{"compound": "YCuOS", "space_group": "Pmm2, no. 25", "system": "N_O, biaxially strained by +1.6% in the ordered crystal's own (001) plane, 1 out of 8", "method": "DFT (PBEsol)", "unit-cell parameter a [Å]": 3.880, "unit cell dimension b [Å]": 4.301, "lattice parameter c [Å]": 4.040, "average nearest-neighbor distance at the 4-coordinate dopant site [Å]": 2.077, "relative variation of the volume per atom [%]": 0.321}
{"compound": "3R-MoSSe", "space_group": "R3m", "system": "sheet, 1 layer", "method": "PBE+D3(BJ)", "remark": "doubtful", "conduction band minimum below the vacuum level [eV]": 4.30}
{"compound": "Ga2NAs", "space_group": "P3m1, no. 156", "method": "PET-OMAD-S (machine-learned potential)", "volume [Å^3/atom]": 16.7}
{"compound": "LaFe4Sb12", "space_group": "Im-3, no. 204", "system": "neutral V_Fe, pure-element reservoirs, 34-atom supercell", "method": "DFT (PBE)", "formation enthalpy [eV]": 1.20}
{"compound": "WTaS2Se2", "space_group": "P3m1, no. 156", "system": "neutral W_Ta, 24-atom supercell", "method": "PBE+D3(BJ)", "mean outward relaxation of the nearest neighbours around the defect [Å]": -0.029, "maximum host-atom displacement [Å]": 0.048}
{"compound": "MoGeSi", "space_group": "I4mm", "method": "PET-OMAD-S (machine-learned potential)", "volume [Å^3/atom]": 14.0}
{"compound": "ordered ZnSe0.5Te0.25S0.25", "space_group": "I-42m, no. 121", "system": "(100) facet, 8.5 Å thick", "method": "DFT (PBEsol)", "ionisation energy [eV]": 4.66}
{"compound": "Sr2TiNbO6", "space_group": "P4/mmm", "system": "neutral C interstitial, 30-atom cell", "method": "DFT (PBEsol)", "electronic density of states near the Fermi level (within about 0.4 eV) [states/eV per atom]": 0.155}
{"compound": "Ge2SiN4", "space_group": "P21/m, no. 11", "method": "DFT (LDA)", "minimum interatomic distance [Å]": 1.723}
{"compound": "MoPt", "space_group": "Pmma", "system": "(100) surface, 6.7 Å film", "method": "MEAM (force field)", "surface energy γ [J/m²]": 2.29}
{"compound": "ordered In0.5Al0.5N", "space_group": "Cm, no. 8", "system": "neutral In_i, 36-atom supercell", "method": "HSE06+D4", "remark": "doubtful", "net spin magnetic moment per cell [μB]": 0.500, "highest spin magnetic moment among all atomic sites [μB]": 0.042}
{"compound": "molybdenum diselenide (MoSe2)", "system": "P_Se in a sheet, doped with 7.14% phosphorus", "method": "DFT (PBEsol)", "conduction band minimum below the vacuum level [eV]": 5.22}
{"compound": "RuRhCoAl3", "space_group": "Amm2, no. 38", "system": "(010) facet, 8.3 Å thick", "method": "DFT (PBEsol)", "work function φ [eV]": 4.85}
{"compound": "ordered AlTe0.25Se0.375S0.375", "space_group": "P3m1, no. 156", "method": "MACE-MPA-0+D3(BJ) (machine-learned potential)", "volume [Å^3/atom]": 24.8}
{"compound": "Ga3P2Sb", "space_group": "Imm2", "system": "(010) surface, 12.2 Å film", "method": "DFT (PBEsol)", "theoretical E_gap [eV]": 0.45, "observed": "Ga3P2Sb (alloy, F-43m): band gap = 1.65 eV (film)"}
{"compound": "TiB", "space_group": "Pnma", "system": "(001) surface, 4.5 Å film", "method": "DFT (PBEsol)", "surface energy γ [J/m²]": 3.32}
{"compound": "cadmium fluoride (CdF2)", "space_group": "I4/mmm, no. 139", "system": "O_F, 6.25% O-doped, under -1.2% (001) epitaxial strain", "method": "DFT (LDA)", "theoretical maximum bandgap in the neighbourhood of the Fermi energy [eV]": 1.912, "theoretical gap between the highest occupied and lowest unoccupied levels [eV]": 0.000, "observed": "undoped CdF2 (Fm-3m): band gap = 8.0 eV (approximate)"}
{"compound": "WRe2S3Se3", "system": "2D sheet", "method": "hybrid DFT (HSE06)", "remark": "doubtful", "ionisation energy [eV]": 5.06}
{"compound": "Ge2SeS", "system": "sheet", "method": "HSEsol", "ionisation energy [eV]": 5.04}
{"compound": "ordered Ta0.6Nb0.4", "space_group": "C2/m, no. 12", "system": "(001) facet, 15.4 Å thick", "method": "DFT (PBEsol)", "work function φ [eV]": 3.38}
{"compound": "TaSe2", "system": "neutral Se vacancy in a sheet, 36-atom cell, Se-rich", "method": "PET-MAD-S 1.6 (machine-learned potential)", "formation enthalpy [eV]": 1.93}
{"compound": "Si4GeC3", "space_group": "P-43m", "system": "neutral Ge vacancy, 32-atom cell", "method": "DFT (r2SCAN)", "mean outward relaxation of the nearest neighbours around the defect [Å]": -0.085, "maximum host-atom displacement [Å]": 0.085}
{"compound": "CoPd", "space_group": "P-3m1, no. 164", "system": "(10-10) facet, 9.1 Å thick", "method": "vdW-DF2", "work function φ [eV]": 5.04}
{"compound": "α-tungsten disilicide", "system": "(001) facet, 15.6 Å thick", "method": "revPBE", "remark": "doubtful: it includes the strain energy of another functional's geometry", "surface energy γ [J/m²]": 2.41}
{"compound": "L10 NiPt", "space_group": "P4/mmm", "system": "(110) surface, 7.7 Å film", "method": "DFT (PBE)", "work function φ [eV]": 5.27}
{"compound": "metacinnabar (mercury sulfide)", "method": "Stillinger-Weber (force field)", "compression modulus [GPa]": 69, "observed": "HgS (P3221): bulk modulus = 19.4 GPa (powder, high-pressure X-ray diffraction to 20 GPa)"}
{"compound": "RuNiAl2", "space_group": "P4/mmm, no. 123", "method": "DFT (PBE)", "electronic density of states near the Fermi level (within about 0.2 eV) [states/eV per atom]": 0.349, "⟨vF⟩ [10⁵ m/s]": 5.321, "arithmetic mean of the Voigt and Reuss shear moduli [GPa]": 101.0, "Hill Young's modulus EH [GPa]": 254.2, "elastic stiffness c11 [GPa]": 280.9, "elastic stiffness c12 [GPa]": 126.5}
{"compound": "RuIrO4", "space_group": "P-421m, no. 113", "system": "(100) facet, 6.7 Å thick", "method": "DFT (r2SCAN)", "electronic density of states near the Fermi level (within about 0.2 eV) [states/eV per atom]": 0.810}
{"compound": "Ti2ZrCN2", "space_group": "I4/mmm", "system": "(110) surface, 4.4 Å film", "method": "DFT (r2SCAN)", "electronic density of states near the Fermi level (within about 0.2 eV) [states/eV per atom]": 0.493}
{"compound": "ordered Sc0.5Al0.5N", "space_group": "P3m1, no. 156", "system": "(11-20) facet, 8.3 Å thick", "method": "MACE-MPA-0 (machine-learned potential)", "surface energy γ [J/m²]": 1.40}
{"compound": "Pb2PF", "space_group": "R-3m", "system": "(11-20) surface, 8.3 Å film", "method": "DFT (LDA)", "remark": "doubtful: it includes the strain energy of another functional's geometry", "surface energy γ [J/m²]": 0.52}
{"compound": "ordered Mg0.5Hg0.5S", "space_group": "P4/mmm, no. 123", "system": "(110) facet, 16.3 Å thick", "method": "DFT (PBE)", "surface energy γ [J/m²]": 0.22}